Simulation summary

## CaCuZn2Se4 in I-42m
optB86b-vdW results
computed E<sub>g</sub>: 0.00 eV

## Ag<sub>2</sub>Hg<sub>5</sub>V in I4/mmm, No. 139
DFT-PBEsol results
computed E<sub>g</sub>: 0.00 eV

## CsAuBr2I in I4/mmm
B1WC results
computed E<sub>g</sub>: 1.42 eV

## Ta2ZnBr6 in C2/m
vdW-DF-cx results
computed E<sub>g</sub>: 0.00 eV

## Pb<sub>3</sub>SnZn<sub>2</sub>Rh<sub>8</sub>Fe<sub>2</sub> in I4/mmm, No. 139
DFT-r2SCAN results
computed E<sub>g</sub>: 0.00 eV

## CoMgK<sub>2</sub>H<sub>6</sub> in P-3m1, No. 164
AM05 results
computed E<sub>g</sub>: 0.00 eV

## lakargiite (calcium zirconate)
TM results
computed E<sub>g</sub>: 4.13 eV

## BiI in Pm-3m
r2SCAN+D3(BJ) results
computed E<sub>g</sub>: 0.00 eV
experimental value: BiI (C2/m): band gap 0.17 eV (roughly, a direct gap, at 80 K, by angle-resolved photoemission, on a single crystal)